First-principles data

## ordered Si0.5Ge0.5 (P3m1)
Tersoff (force field) results
Voigt–Reuss–Hill shear modulus: 55.87 GPa
E_VRH: 137.8 GPa
elastic stiffness coefficient c11: 165.8 GPa
elastic stiffness coefficient c12: 53.19 GPa
elastic stiffness coefficient c13: 40.31 GPa
elastic stiffness coefficient c33: 176.7 GPa

## Ir2CoAl3 (C2/m)
SevenNet-0 (machine-learned potential) results
incompressibility: 198 GPa

## delta′-NbN
SevenNet-l3i5 (machine-learned potential) results
average volume per atom: 11.1 A^3/atom
lab value: volume = 10.55 Å³/atom (diffraction)

## In2BSb3 (I-4m2)
PET-OMAD-S (machine-learned potential) results
elastic stiffness coefficient c44: 27.73 GPa

## ZnO, +1.6% uniaxial deformation along [1-100]
GW (G0W0 from PBE) results
calculated lowest direct bandgap: 1.854 eV
lab value: unstrained ZnO (wurtzite, P63mc): band gap = 3.2 eV

## Ta2O5 (Pmm2), (100) in-plane biaxial strain of +3%
GGA-PBE results
electron effective mass: 0.59 mₑ

## ordered Sc0.5Ga0.5N (R-3m)
GGA-PBE results
a-axis lattice constant: 3.142 Å
unit-cell edge length c: 14.95 Å
mass per unit volume: 5.562 g/cc
mean nearest-neighbor separation: 2.188 Å
shortest Sc–neighbor distance in the first coordination shell: 2.226 Å
maximum distance from Sc to its first-shell neighbors: 2.226 Å

## ZnVCrO4 (Imma)
r2SCAN meta-GGA results
magnetic moment: 0.00 μ_B/atom

## HfGeO4 (P-4m2)
HSE06 hybrid DFT results
calculated lowest direct bandgap: 2.817 eV

## Ge2HfNbO6 (P4/mmm)
GGA-PBE results
ΔEf: -1.96 eV/atom

## PbNbAsO6 (P312)
HSE06@PBE results
calculated energy gap: 2.63 eV

## Rh2InGe3 (Fmm2)
GGA-PBE results
mass per unit volume: 8.687 g/cc
mean nearest-neighbor separation: 2.658 Å
a-axis lattice constant: 5.552 Å
lattice parameter b: 8.810 Å
unit-cell edge length c: 8.418 Å
mean bond length between the In site and its 15 nearest neighbours: 3.096 Å